Calculated properties

According to DFT (r2SCAN), Sc3PtBe3Si2 (P-62m) has a ρ_calc of 5.11 g/cc, an energy above the lowest-energy combination of other phases of 32 meV/atom, an E_coh of 5.01 eV atom⁻¹ and an electronic density of states at the Fermi level N(EF) of 0.36 per eV per atom. At the rev-vdW-DF2 level, Cd(OCN)2 (P-3m1) shows an enthalpy of formation of -0.53 eV atom⁻¹. At the optB86b-vdW level, InBrF2 (C2/m) shows a ρ_calc of 4.60 g/cc and an energy above the lowest-energy combination of other phases of 46 meV/atom. According to DFT (r2SCAN), NaBaH3 (R-3c) has a net magnetic moment μ of 0.00 Bohr magnetons per atom. According to r2SCAN+rVV10, Ti2InB2 (P63/mmc) has a ρ_calc of 6.02 g/cc, an energy above the lowest-energy combination of other phases of -22 meV/atom, an E_coh of 5.83 eV atom⁻¹ and an electronic density of states at the Fermi level N(EF) of 0.29 per eV per atom. At the DFT (r2SCAN) level, Mg5Ga2Sn (P4/mmm) shows a width of the photon-energy range with indefinite permittivity of 0.00 eV, a C* value in CIELAB colour space of 2, a CIELAB lightness of 89, an a* of 1, a colour coordinate b* of -1 and a minimum ħω_p over polarizations of 7.34 eV. According to r2SCAN+rVV10, Na2LiInP2 (Ibam) has an enthalpy of formation of -0.58 eV atom⁻¹. According to DFT (r2SCAN), CaZnGe (P63/mmc) has a net magnetic moment μ of 0.00 Bohr magnetons per atom. According to r2SCAN+rVV10, KBa2AgO4 (P4/mmm) has a net magnetic moment μ of 0.00 Bohr magnetons per atom. According to r2SCAN+rVV10, CrB-type zirconium monosilicide has a solar absorption efficiency of a flat surface of 45 %, a −ε1/ε2 at 633 nm of 0.00 and a 633 nm reflectivity of 50 %. At the hybrid DFT (HSE06) level, Na4Mg4Bi3Sb (P4mm) shows a calculated smallest direct band-gap energy Eg,dir of 1.00 eV. At the r2SCAN, for the best-conducting or the mean polarisation level, NaCl-type dysprosium monosulfide shows a lowest plasmon energy (best-conducting or mean polarization) of 3.10 eV. As measured, Ag3Sb (Pmm2) has a volume of 18.69 Å³/atom (diffraction). At the DFT (r2SCAN) level, dyscrasite (Ag3Sb) (Pmm2) shows an atomic volume of 19.7 Å³/atom. At the DFT (r2SCAN) level, ThScPbBi (R3m) shows a net magnetic moment μ of 0.00 Bohr magnetons per atom. According to DFT (r2SCAN), ScIrSn (Pnma) has an enthalpy of formation of -0.79 eV atom⁻¹. At the DFT (r2SCAN) level, KW2O6 (P4/mmm) shows an atomic volume of 12.8 Å³/atom. At the DFT (r2SCAN) level, Li2MgB2 (P-6m2) shows an enthalpy of formation of -0.15 eV atom⁻¹. At the DFT (r2SCAN) level, Li6AlSn (P4/mmm) shows a net magnetic moment μ of 0.00 Bohr magnetons per atom. In experiments on ScPO4 (I41/amd), the optical gap is 7.5 eV (powder, exciton peak in VUV luminescence excitation spectrum). At the hybrid DFT (HSE06) level, zircon-type scandium phosphate shows a calculated band-gap energy of 6.70 eV. At the r2SCAN+rVV10 level, In2AsSeI (Pmn21) shows a net magnetic moment μ of 0.00 Bohr magnetons per atom. At the r2SCAN+rVV10 level, NaNbOF4 (Cc) shows a calculated Kane energy at the minimum direct band gap of 0.07 eV. At the DFT (r2SCAN) level, Pd4In2S (P4/mmm) shows a net magnetic moment μ of 0.00 Bohr magnetons per atom. At the r2SCAN+rVV10 level, HgBi (R-3m) shows a ρ_calc of 12.55 g/cc, an energy above the lowest-energy combination of other phases of 186 meV/atom, an E_coh of 1.46 eV atom⁻¹ and an electronic density of states at the Fermi level N(EF) of 0.54 per eV per atom. According to DFT (r2SCAN), Zr2TcIn (P4/mmm) has an intrinsic resistivity at 300 K of 32.6 μΩ cm. At the hybrid DFT (HSE06) level, Cs3Sc3Zr2S10 (Cm) shows a calculated smallest direct band-gap energy Eg,dir of 2.89 eV. At the DFT-PBEsol level, MgFe2B2 (I4/mmm) shows an atomic volume of 9.8 Å³/atom. At the r2SCAN+rVV10 level, AgReO2F4 (P-421m) shows an enthalpy of formation of -1.92 eV atom⁻¹. According to hybrid DFT (HSE06), Li2HfCl6 (R-3) has a calculated band-gap energy of 5.49 eV. According to r2SCAN+rVV10, CaLa3ON3 (Pmm2) has a net magnetic moment μ of 0.00 Bohr magnetons per atom. According to r2SCAN+rVV10, for the best-conducting or the mean polarisation, CaTeBrF (P4/nmm) (remark: above a zero of ε1 at 1.37 eV that is too damped to count) has a lowest plasmon energy (best-conducting or mean polarization) of 4.56 eV. According to hybrid DFT (HSE06), Ag2PbO2 (silver plumbite) (C2/c) has a calculated band-gap energy of 2.25 eV. According to r2SCAN+rVV10, RbAsH2 (Amm2) has an atomic volume of 20.8 Å³/atom.